Ti2Cr2AgCuS8 [Imm2]; CHGNet 0.3.0 (machine-learned potential); V/N 18.5 Å3/atom
AlVC2 (aluminum vanadium carbide) [P63mc]; optB88-vdW; V/N 11.8 Å3/atom
Ge3Si [P-6m2], uniaxially strained by -3% along [0001]; PET-OMAD-S (machine-learned potential); V/N 21.6 Å3/atom
intermetallic AgCuAl [Imm2], pressure: 3 GPa; DFT (PBEsol); V/N 13.8 Å3/atom
CoPtAl2 [P4/mmm]; MACE-MPA-0 (machine-learned potential); V/N 13.2 Å3/atom
Nb2O5 (niobium oxide) [Pmm2], +1.6% equibiaxial strain in (010); DFT (PBEsol); V/N 12.6 Å3/atom [measured: unstrained Nb2O5 (C2/c): volume 11.91 Å³/atom (diffraction)]
intermetallic RuCo5 [P2/m], uniaxially strained by -1% along [010]; SevenNet-0 (machine-learned potential); V/N 11.3 Å3/atom
B2 AlRu [Pm-3m], uniaxially strained by +2.4% along [110]; DFT (r2SCAN); V/N 13.4 Å3/atom [measured: unstrained AlRu (Pm-3m): volume 13.39 Å³/atom (diffraction)]
Ge5Si [Imm2]; DFT (LDA); V/N 22.2 Å3/atom
Sr2PbNbO6 (strontium lead niobium oxide) [I4/m]; DFT (r2SCAN); V/N 14.5 Å3/atom
SbB2N3 [P-6m2]; rev-vdW-DF2; V/N 10.4 Å3/atom
In6P3As2Sb [P-4m2], at 4 GPa; DFT (PBEsol); V/N 26.0 Å3/atom
In7P3Sb4 [Imm2]; MACE-MPA-0 (machine-learned potential); V/N 31.7 Å3/atom
TiTaAl6 [Cmmm], +1.5% biaxial strain in the (001) plane; DFT (LDA); V/N 15.6 Å3/atom
LaKSiS4 [P21/m]; DFT (r2SCAN); V/N 26.0 Å3/atom
TiMoN2 (titanium molybdenum nitride) [P4/mmm]; SevenNet-l3i5 (machine-learned potential); V/N 9.9 Å3/atom
SiTa [I-4m2]; PET-OMAD-S (machine-learned potential); V/N 16.4 Å3/atom
PbGeSiN4 [Pm]; DFT (PBEsol); V/N 12.8 Å3/atom
intermetallic FePt3Ni2 [P2/m], +0.8% equibiaxial strain in (001); EAM (force field); V/N 12.8 Å3/atom
GeHf2N4 [I-42d]; DFT (PBE); V/N 13.0 Å3/atom
TiSiO4 [Cmmm]; DFT (PBE); V/N 9.4 Å3/atom
Zn7S4Se3 [R3m]; Stillinger-Weber (force field); V/N 21.1 Å3/atom
Cd2SSe [R-3m]; DFT (PBE); V/N 22.2 Å3/atom
Pb2SnMg2S5 (lead tin magnesium sulfide) [R3m]; DFT (LDA); V/N 21.8 Å3/atom
Sn5Se4Te [C2/m]; PET-OMat-S (machine-learned potential); V/N 28.7 Å3/atom
Al2NP [R3m], -2% equibiaxial strain in (0001); PET-OMat-S+D3(BJ) (machine-learned potential); V/N 14.4 Å3/atom
ScNbO4 (scandium niobium oxide) [P-4m2], pressure: 5 GPa; SevenNet-0 (machine-learned potential); V/N 10.4 Å3/atom
intermetallic RuCu [P-6m2]; PET-OMat-S (machine-learned potential); V/N 13.1 Å3/atom
MnCrP2 [P-6m2], at 3 GPa; MACE-MPA-0 (machine-learned potential); V/N 11.4 Å3/atom
intermetallic MnCoPd2 [Pmmm]; DFT (PBE); V/N 14.1 Å3/atom
NaYS2 (sodium yttrium sulfide) [R-3m]; DFT (LDA); V/N 21.2 Å3/atom [measured: volume 22.49 Å³/atom (302 K, diffraction)]
ScMgSe2I [P2/m]; DFT (PBEsol); V/N 27.2 Å3/atom